compound  symmetry  case  experiment  functional  remark  top zone-centre optical mode [cm^-1]
LiAgAl<sub>2</sub>Se<sub>3</sub>Te  P1, No. 1  -  -  DFT-r2SCAN  without LO-TO splitting  364
Fr<sub>2</sub>WOCl<sub>5</sub>  I4mm, No. 107  (001)-plane biaxial strain: +3%, cell clamped out of plane  -  PET-MAD-S 1.6 (machine-learned potential)  without LO-TO splitting  975
ordered Zr<sub>2.5</sub>Ti<sub>0.5</sub>Sn  I4/mmm, No. 139  +4.5% [001]/[110] shear strain  -  DFT-HSE06  without LO-TO splitting  206
Gd<sub>2</sub>B  R-3m, No. 166  -  -  DFT-PBEsol  without LO-TO splitting  390
La<sub>4</sub>PAsSb<sub>2</sub>  P2/m, No. 10  uniaxial strain ∥ [001]: +1%  -  PET-OMat-S (machine-learned potential)  without LO-TO splitting  198
TaCu<sub>2</sub>Al  Fm-3m, No. 225  -  -  DFT (LDA)  without LO-TO splitting  277
β-CuCNS  P6<sub>3</sub>mc, No. 186  +3.6% [0001]/[1-100] shear strain  unstrained CuCNS (3-layer polytype, R3m): highest zone-centre phonon = 2173 cm⁻¹ (powder, Raman)  DFT-r2SCAN  without LO-TO splitting  2206
Ti<sub>3</sub>TaGa<sub>2</sub>N<sub>2</sub>  P3m1, No. 156  -  -  DFT-r2SCAN  without LO-TO splitting  595
Ag3VS3Se  R3m  -  -  PET-OMat-S (machine-learned potential)  without LO-TO splitting  399
AgCu2AsS4  I-42m  -  -  DFT-r2SCAN  without LO-TO splitting  345
Y<sub>3</sub>H<sub>3</sub>I<sub>2</sub>ClBr<sub>3</sub>  Cm, No. 8  same cell size and shape as Ac<sub>3</sub>H<sub>3</sub>I<sub>2</sub>ClBr<sub>3</sub>  -  PET-OMat-S+D3(BJ) (machine-learned potential)  without LO-TO splitting  1016
TiSiC2  P3m1  -  -  DFT-PBEsol  without LO-TO splitting  722